Q: What does r2SCAN+D4 give for Bi2MnTe4 [R-3m, No. 166]?
A: The formation energy from the elements is -0.35 eV/atom.

Q: What does DFT-HSE06 give for spinel Fe2GeO4?
A: The formation energy from the elements is -1.68 eV/atom.

Q: What does PBE+D3 give for EuGa2Se4 [Fddd, No. 70]?
A: The formation energy from the elements is -1.04 eV/atom.

Q: What does SCAN give for grossular garnet Ca3Al2Si3O12?
A: The formation energy from the elements is -3.35 eV/atom.
Measurements on it find a formation enthalpy of -3.4331 eV/atom (grossular, 298 K).

Q: What does DFT-PBEsol give for penroseite (NiSe2)?
A: The formation energy from the elements is -0.31 eV/atom.
Experimentally, it has a formation enthalpy of -115.5 kJ/mol, or -0.399 eV/atom (298.15 K, direct reaction calorimetry).

Task: estimate the DFT-PBE result for CeSi [Pnma, No. 62].
Answer: formation energy from the elements -0.65 eV/atom

Task: estimate the DFT-r2SCAN result for Zn3P2S8 [P-4n2, No. 118].
Answer: formation energy from the elements -0.58 eV/atom

Q: What does PET-OMATPES (a learned potential that was trained on r2SCAN), at its own relaxed structure and not DFT's give for D022 TaAl3?
A: The formation energy from the elements is -0.38 eV/atom.
Experiment gives it a formation enthalpy of -26.1 kcal/mol (298 K).

Q: What does HSE06+D3 give for triclinic ZnMoO4 (remark: D3 may have made this false)?
A: The formation energy from the elements is -1.79 eV/atom.
Experiment gives it a formation enthalpy of -1139.7 kJ/mol, or -1.9687 eV/atom.

Task: estimate the revTPSS result for jeppeite (K2Ti6O13) [C2/m, No. 12].
Answer: formation energy from the elements -2.96 eV/atom

Task: estimate the B3LYP result for calcite-type FeBO3 [R-3c, No. 167].
Answer: formation energy from the elements -2.19 eV/atom

Task: estimate the DFT-PBE result for GaAs.
Answer: formation energy from the elements -0.35 eV/atom
Experiment gives GaAs (F-43m) a formation enthalpy of -0.384 eV/atom (298 K).

Q: What does BEEF-vdW, with its ensemble's spread give for C14 HfAl2 [P63/mmc]?
A: The formation energy from the elements is -0.46 eV/atom.

Q: What does BEEF-vdW give for TlGaTe2 [I4/mcm]?
A: The formation energy from the elements is -0.39 eV/atom.

Task: estimate the DFT (LDA) result for lawrencite (FeCl2) [R-3m].
Answer: formation energy from the elements -0.78 eV/atom
Experimentally, it has a formation enthalpy of -341.7 kJ/mol (lawrencite, 298.15 K).

Task: estimate the MS2 result for rutile MnF2 [P42/mnm, No. 136].
Answer: formation energy from the elements -2.45 eV/atom
In experiments on it, the formation enthalpy is -803 kJ/mol (298 K).

Task: estimate the DFT-PBE result for BaCuTeF [P4/nmm, No. 129].
Answer: formation energy from the elements -1.94 eV/atom

Q: What does BEEF-vdW give for Ti3O5(OH)2 [C2/m, No. 12]?
A: The formation energy from the elements is -2.46 eV/atom.

Q: What does r2SCAN+D3 give for SmAlO3 perovskite?
A: The formation energy from the elements is -3.67 eV/atom.
As measured, SmAlO3 (Pnma) has a formation enthalpy of -1790 kJ/mol (perovskite, 298 K).

Task: estimate the r2SCAN0 result for LiCrGe2O6 pyroxene.
Answer: formation energy from the elements -2.14 eV/atom

Q: What does HSE06+D3 give for C15 YFe2 [Fd-3m, No. 227]?
A: The formation energy from the elements is 0.08 eV/atom.

Q: What does HSE06+D3 give for Sm2Ti2O5S2 [I4/mmm, No. 139]?
A: The formation energy from the elements is -3.12 eV/atom.

Task: estimate the HSEsol result for HoPO4 [I41/amd].
Answer: formation energy from the elements -3.30 eV/atom
Experiment gives it a formation enthalpy of -1972 kJ/mol (powder, 298.15 K, oxide-melt solution calorimetry).

Task: estimate the revTPSS result for Cs2ZnGe3S8 [P21/c, No. 14].
Answer: formation energy from the elements -0.77 eV/atom